Computed values

Ba2ScO3 (Immm, #71), -0.75% axial strain in the [001] direction by r2SCAN+SOC -> average volume per atom 18.4 Å³/atom
SrHOI (P63mc) by r2SCAN+D3(BJ) -> lowest zone-centre optic mode frequency (negative when imaginary) 30.79 cm-1, average high-frequency dielectric constant 3.290, n_avg (long-wavelength limit, mean over directions) 1.814, linear birefringence (e-ray index minus o-ray index) -0.006
SiSe2 (silicon(IV) selenide) (I-42d, #122), +1.2% (001) biaxial strain by GGA-PBEsol -> average volume per atom 25.7 Å³/atom; vs measured: unstrained SiSe2 (Ibam): volume 28.25 Å³/atom (diffraction)
CdSnO3 (cadmium metastannate) (C2/m, #12) by rVV10 -> Hill shear modulus 16.59 GPa, E_Hill 46.91 GPa, Hill-averaged Poisson ratio 0.414, speed of sound (longitudinal, polycrystalline) 4.155 km/s, vt (polycrystal) 1.591 km/s; vs measured: CdSnO3 (perovskite structure, Pnma): longitudinal speed of sound 6.33 km/s (polycrystal), transverse speed of sound 3.38 km/s (polycrystal)
cubic BaFeO3 by rSCAN -> total magnetic moment per atom 0.80 Bohr magnetons per atom; vs measured: saturation moment per atom 0.7 μB (cubic perovskite, powder, in a saturating field, magnetisation)
zinc-blende manganese monotelluride by LDA (remark: without LO-TO splitting) -> highest Γ-point phonon frequency 195 cm-1; vs measured: MnTe (F-43m): highest zone-centre phonon 190 cm⁻¹ (film, 17 K, Raman scattering)
RbKS5 (Cm), at 1.5 GPa by HSE -> calculated direct gap Eg,dir 2.496 eV
TiW2RuN4 (P-3m1, #164) by GGA-PBEsol -> density of states within about 0.2 eV of the Fermi energy 0.614 states/eV per atom
Ge5SSe2Te2 (R3m) by HSE -> ΔEf -0.10 eV atom⁻¹
Tl2S (P-3m1) by HSE -> average volume per atom 33.4 Å³/atom; vs measured: volume 28.71 Å³/atom (diffraction)
Hf2ZrVN4 (P4mm, #99) by PET-OMat-S (machine-learned potential) (remark: not the ground state; without LO-TO splitting) -> highest Γ-point phonon frequency 668 cm-1
ordered RbVBr2.5Cl0.5 (Amm2, #38) by r²SCAN (remark: not the ground state; doubtful) -> conduction-band effective mass 2.04 mₑ
wurtzite GaAs (P63mc), -1.5% biaxial strain in the (11-20) plane by LDA -> average volume per atom 21.5 Å³/atom; vs measured: unstrained GaAs (F-43m): volume 22.59 Å³/atom (diffraction)
Hf3MoC4 (Cmmm, #65) by HSE (remark: without LO-TO splitting) -> highest Γ-point phonon frequency 739 cm-1
YScCd (I4mm, #107) by HSE (remark: without LO-TO splitting) -> highest Γ-point phonon frequency 166 cm-1
SeTe2 (P1, #1), -1% (001) biaxial strain by rVV10 (remark: without LO-TO splitting) -> highest Γ-point phonon frequency 156 cm-1
ordered In0.8Ga0.2N (C2/m, #12) by HSE -> average volume per atom 11.9 Å³/atom
Cu2GaScTe4 (I-4, #82) by MACE-MPA-0 (machine-learned potential) -> ΔEf -0.45 eV atom⁻¹
Th2NSbO (P3m1) by HSE -> calculated direct gap Eg,dir 0.442 eV
Ga3Pt2 (P-3m1, #164) by GGA-PBEsol (remark: without LO-TO splitting) -> highest Γ-point phonon frequency 222 cm-1
VMnIrNi (Pmmm, #47) by PBEsol+SOC (remark: doubtful) -> calculated bandgap 0.00 eV
B1 magnesium selenide, -3% strain along the [111] axis, no transverse cell relaxation by HSE -> calculated bandgap 2.50 eV; vs measured: unstrained MgSe (zincblende, F-43m): band gap 4.0 eV
SrBaAsCl (R3m) by GGA-PBEsol -> conduction-band effective mass 0.44 mₑ
Y6WO12 (R-3, #148), +3% (11-20) biaxial strain by PET-MAD-S 1.6 (machine-learned potential) -> strain-induced change in total energy 17.73 meV/atom, mean biaxial stress (tension positive) 6.736 GPa
blue gold (AuIn2), -0.75% axial strain in the [110] direction by r²SCAN -> average volume per atom 23.7 Å³/atom; vs measured: unstrained AuIn2 (Fm-3m): volume 22.91 Å³/atom (diffraction)
ordered SnTe0.5S0.75Se0.75 (P3m1, #156) by BEEF-vdW (remark: doubtful: it relaxed to a cell whose proportions differ from the given one's by over 8%) -> average volume per atom 29.6 Å³/atom
NiGaGe (P4/nmm, #129) by r²SCAN -> density of states within about 0.2 eV of the Fermi energy 0.348 states/eV per atom, isotropically averaged Drude plasma energy 5.595 eV, ħω_p,ab 6.077 eV, intraband plasma energy for polarisation parallel to the c axis 4.481 eV, directionally averaged resistivity–mean free path product 11.60 10⁻¹⁶ Ω m², ρλ figure of merit for basal-plane transport 10.06 10⁻¹⁶ Ω m²
ilmenite-type calcium metaplumbate by HSE -> B0 120 GPa
CuInI4 (I-4, #82) by N12 (remark: doubtful: it relaxed to a cell whose proportions differ from the given one's by over 8%) -> ΔEf -0.42 eV atom⁻¹
In4NAs3 (Amm2), -1.5% biaxial strain in the (001) plane by r²SCAN (remark: without LO-TO splitting) -> highest Γ-point phonon frequency 441 cm-1
Rh3PdGa2 (P2/m) by optPBE-vdW -> density of states within about 0.2 eV of the Fermi energy 0.740 states/eV per atom
InGa3Te3Se (P3m1), +0.75% biaxial strain in the (0001) plane by PET-OMat-S+D3(BJ) (machine-learned potential) -> strain-induced change in total energy 0.865 meV/atom, mean biaxial stress (tension positive) 0.610 GPa